First-principles data

crystal & space group & system & theory & remark & result & measured \\
\hline
monoclinic Ag$_{4}$AlGa$_{3}$Se$_{8}$ & C2 & - & OFR2 & - & hole mass (harmonic mean over directions) 0.250 m_e & - \\
trigonal CoAu$_{3}$Sn$_{4}$ & P$\bar{3}$m1 & - & OFR2 & - & density of states within about 0.2 eV of the Fermi level 0.436 states/eV per atom & - \\
Xe & P63/mmc & at 1.5 GPa & rVV10 & - & calculated smallest direct gap 5.891 eV & Xe (Fm-3m) at ambient pressure: optical gap 8.36 eV (n=1 exciton in VUV absorption) \\
hexagonal Fe$_{3}$SiTe$_{2}$ & P6$_{3}$/mmc & - & r²SCAN+rVV10 & without LO-TO splitting & highest zone-center phonon 397 cm-1 & - \\
NaB6C & Amm2 & +1% biaxial strain in the (001) plane & MACE-MPA-0 (machine-learned potential) & - & energy relative to the unstrained cell 2.060 meV/atom; mean in-plane stress, positive in tension 4.044 GPa & - \\
trigonal ScBN$_{2}$ & P3m1 & - & PET-MAD-S 1.6 (machine-learned potential) & - & formation energy -0.9 eV/atom & - \\
tetragonal NpRh$_{2}$Ge$_{2}$ & I4/mmm & +3% uniaxial strain parallel to [001] & MACE-MPA-0 (machine-learned potential) & - & energy relative to the unstrained cell 6.253 meV/atom; uniaxial stress, positive in tension 3.699 GPa & - \\
monoclinic HfW$_{3}$C$_{2}$N$_{2}$ & C2/m & - & HISS & - & density of states within about 0.2 eV of the Fermi level 0.086 states/eV per atom & - \\